VRuMgO6 (P-421m, #113) by r2SCAN -> volume per atom 10.3 Å^3/atom
YO3H3 (R3c, #161) by r²SCAN+rVV10 -> volume per atom 10.5 Å^3/atom [experiment: YO3H3 (P63/m): volume 8.59 Å³/atom (diffraction)]
Cd3Tl2Te4 (P42/nnm, #134) by PBEsol -> volume per atom 32.0 Å^3/atom
K2MnVO4 (Pc) by r²SCAN+U -> volume per atom 16.3 Å^3/atom
Nb5CeO14 (P21/m, #11) by r2SCAN -> volume per atom 13.5 Å^3/atom
RhCuK2Cl6 (Fm-3m, #225), no spin by HSEsol -> volume per atom 22.1 Å^3/atom
Hf5Re4Cu (P4/nmm) by r2SCAN -> volume per atom 17.3 Å^3/atom
CuLiTe (F-43m, #216) by r²SCAN+rVV10 -> volume per atom 19.7 Å^3/atom
Cr2CoIr2B4 (Cmmm) by r2SCAN -> volume per atom 9.8 Å^3/atom
CsPS3 (C2221) by r²SCAN+rVV10 -> volume per atom 28.5 Å^3/atom
Be2Ca3F10 (P-1, #2) by PBE -> volume per atom 13.1 Å^3/atom
TlRbBr3 (C2/m, #12) by r²SCAN+rVV10 -> volume per atom 37.9 Å^3/atom